{"compound": "Ge", "space_group": "P-3m1", "method": "r²SCAN", "volume [Å³ per atom]": 23.0, "experiment": "Ge (Fd-3m): volume = 22.64 Å³/atom (298 K, diffraction)"}
{"compound": "Fe3Ga3Se12Y2", "space_group": "P63", "method": "r²SCAN", "density [g/cm³]": 4.76, "cohesive energy [eV/atom]": 3.92}
{"compound": "O10PPbV3", "space_group": "P1", "method": "r²SCAN+U", "remark": "the magnetic order is undecided", "largest atomic moment [μB]": 0.79, "magnetisation [T]": 0.11}
{"compound": "perovskite MnO3Y", "system": "gap: HSE06, wavelength: 589, thickness: 500", "method": "r²SCAN+U with independent particles and HSE06's gap, at long wavelengths", "long-wave refractive index by independent particles": 2.23, "long-wave birefringence by independent particles": 0.128, "experiment": "MnO3Y (hexagonal, P63cm): refractive index = 4 (far infrared, 15 to 50 cm-1, far-infrared transmission)"}
{"compound": "Ag2BaCsTe4", "space_group": "I4mm", "system": "nonmagnetic calculation", "method": "r²SCAN+rVV10", "formation energy [eV per atom]": -0.88}
{"compound": "AsIr2SbTe2", "space_group": "Pc", "method": "r²SCAN", "shear modulus [GPa]": 92.4}
{"compound": "GaNi8Ti", "space_group": "P4/m", "method": "r²SCAN+rVV10", "remark": "the magnetic order is undecided", "net magnetic moment [μB per atom]": 0.26}
{"compound": "Cl6PdTl2", "space_group": "Fm-3m", "method": "r²SCAN+rVV10", "volume [Å³ per atom]": 25.1}
{"compound": "V2Te2O7F2", "space_group": "P-1", "method": "r²SCAN+rVV10", "net magnetic moment [μB per atom]": 0.00}
{"compound": "Ca2F6Sr", "space_group": "P-3m1", "method": "evGW0 from PBE", "least direct gap by evGW0 [eV]": 11.84}
{"compound": "Mg5CdBi4", "space_group": "R3m", "method": "r²SCAN", "density [g/cm³]": 6.12, "cohesive energy [eV/atom]": 2.12, "states at Fermi level [per eV per atom]": 0.091}
{"compound": "Cl6MoV", "space_group": "F222", "method": "r²SCAN+U+rVV10", "calculated band gap [eV]": 1.29}
{"compound": "CaFe3Mn3P4", "space_group": "P-6m2", "method": "PBE", "net magnetic moment [μB per atom]": 0.55}
{"compound": "MgO6SiY2", "space_group": "P21/c", "method": "HSE06", "calculated band gap [eV]": 7.39}
{"compound": "CdF6Rh", "space_group": "R-3", "method": "r²SCAN", "density [g/cm³]": 4.99, "energy above competing phases [meV/atom]": -38, "cohesive energy [eV/atom]": 3.48}
{"compound": "CmAsTe", "space_group": "I4/mmm", "method": "r²SCAN+rVV10", "largest atomic moment [μB]": 6.84, "magnetisation [T]": 0.00, "size of the spin polarisation at Fermi level [%]": 0.0, "lead of parallel spins over the best other order [meV per magnetic atom]": -5}